First-principles data

Y$_2$AlBN$_4$ (space group P-6m2, No. 187) by LAK → density of states within about 0.2 eV of the Fermi level 0.528 states/eV per atom
PtCo5Al6 (space group Cmmm) by r2SCAN (remark: doubtful) → energy of formation -0.63 eV/atom
Ga$_2$S$_3$ (space group I4$_1$md, No. 109) by PET-OMat-S+D3(BJ) (machine-learned potential) → volume 23.9 Å³/atom; vs experimental value: Ga2S3 (Cc): volume 21.34 Å³/atom (294 K, diffraction)
InGa$_2$Al$_3$As$_6$ (space group P3m1, No. 156) by r2SCAN → energy of formation -0.51 eV/atom
Hf$_2$AgAs$_4$ (space group P-4m2, No. 115) by r2SCAN → energy of formation -0.65 eV/atom
NbAuMg (space group P63/mmc) by r2SCAN → density 9.935 g/cm³, mean distance to the nearest neighbour 2.715 Å, lattice constant a 4.726 Å, lattice constant c 5.431 Å, mean distance from the Mg site to its 3 nearest neighbours 2.720 Å
La$_2$GaAl$_2$Ge (space group P-6m2, No. 187) by PET-MAD-S 1.6 (machine-learned potential) → energy of formation -0.75 eV/atom
CuInSe2 (space group Ima2), Ima2 order by r2SCAN → density 5.684 g/cm³, mean distance to the nearest neighbour 2.459 Å, lattice constant a 8.209 Å, lattice constant b 8.220 Å, lattice constant c 11.65 Å; vs experimental value: CuInSe2 (chalcopyrite, I-42d): density 5.77 g/cm³
PbSrBiSbO$_6$ (space group F-43m, No. 216) by HSE06 → mean electron mass 0.34 m_e
Au$_2$CuSn$_4$ (space group C2/m, No. 12) by r2SCAN → volume 22.5 Å³/atom
RuCu8 (space group I4/mmm) by PBEsol → energy of formation 0.14 eV/atom
Co$_4$Pd$_3$Mn$_2$ (space group C2/m, No. 12) by PBEsol → net moment 1.63 μB/atom
ZrPtS$_4$ (space group P2/m, No. 10) by GW (G0W0@HSE06) → theoretical band gap 1.81 eV
ordered Ge$_{0.4}$Si$_{0.6}$ (space group Imma, No. 74) by LAK → theoretical smallest direct gap 0.954 eV
SnSi$_6$C$_3$Ge$_4$ (space group Cm, No. 8), +0.75% uniaxial deformation along [100] by PBEsol → lattice constant a 11.03 Å, lattice constant b 3.161 Å, lattice constant c 13.01 Å, density 4.513 g/cm³, mean distance to the nearest neighbour 2.140 Å, shortest distance from Ge to its first shell of neighbours 2.313 Å
TaO$_2$ (space group I4$_1$/a, No. 88), strained +1.5% in shear between [110] and [001] by r2SCAN → mean electron mass 1.41 m_e
BaSr$_3$O$_3$ (space group Imm2, No. 44), biaxial ε$_∥$ = +0.5%, (001) plane by HSE06 → longest distance from Sr to its first shell of neighbours 2.471 Å
ordered Ni$_3$Si$_{0.5}$Ge$_{0.5}$ (space group R-3m, No. 166), +1.5% axial strain along [0001] at fixed cross-section by PBEsol → density of states within about 0.4 eV of the Fermi level 0.672 states/eV per atom, energy relative to the unstrained cell 2.639 meV/atom, uniaxial stress, positive in tension 5.717 GPa
LiAg$_2$PS$_4$ (space group I-42m, No. 121) by r2SCAN+D3(BJ) → energy of formation -0.57 eV/atom
Zr$_2$Ti$_2$Si$_3$ (space group C2/m, No. 12) by PET-OMat-S (machine-learned potential) → bulk modulus 128 GPa
C12H6S6 (space group C2/c), on the lattice of C12H6Se6 by B3LYP → theoretical band gap 2.25 eV
Sn$_4$Pb$_2$S$_3$Te$_3$ (space group P2/m, No. 10) by r2SCAN → volume 30.1 Å³/atom
HfMo$_3$W$_2$N$_6$ (space group P3m1, No. 156), with the lattice vectors of HfMo$_3$Cr$_2$N$_6$ by r2SCAN → mean distance to the nearest neighbour 2.136 Å, mean distance from the W site to its 6 nearest neighbours 2.135 Å
TiSnSe$_4$O$_{12}$ (space group P-1, No. 2) by sX-LDA → theoretical smallest direct gap 4.285 eV
Mn$_3$Co$_4$Ni$_5$ (space group Pmm2, No. 25) by PBEsol → volume 10.5 Å³/atom
ordered BiSe$_{1.75}$S$_{0.25}$ (space group Cm, No. 8), -2.4% uniaxial deformation along [010] by HSE06+D3(BJ) → theoretical band gap 1.24 eV
ordered Sn$_{0.5}$Ge$_{0.5}$O$_2$ (space group I-4, No. 82) by HSE06 → elastic constant C33 31.81 GPa, elastic constant C44 11.93 GPa, longitudinal speed of sound in a polycrystal 3.217 km/s, transverse speed of sound in a polycrystal 1.852 km/s, elastic Debye temperature 227.2 K
InBPSb (space group P222$_1$, No. 17) by PET-MAD-S 1.6 (machine-learned potential) (remark: doubtful: it relaxed to a cell whose proportions differ from the given one's by over 8%) → lowest optical phonon at the zone centre (negative if imaginary) -37.11 cm⁻¹
Sn$_2$Pb$_5$Si (space group Pmm2, No. 25) by r2SCAN → density of states within about 0.2 eV of the Fermi level 0.206 states/eV per atom
RbY$_2$TlSe$_4$ (space group P-6m2, No. 187), biaxial ε$_∥$ = -1%, (11-20) plane by HSE06 → theoretical smallest direct gap 3.329 eV, energy relative to the unstrained cell 1.568 meV/atom, mean in-plane stress, positive in tension -0.807 GPa
Cr$_2$PtCu (space group P4/mmm, No. 123) by r2SCAN → energy of formation -0.10 eV/atom
Ni$_5$Cu$_3$In$_4$ (space group P3m1, No. 156) by PBEsol → volume 13.7 Å³/atom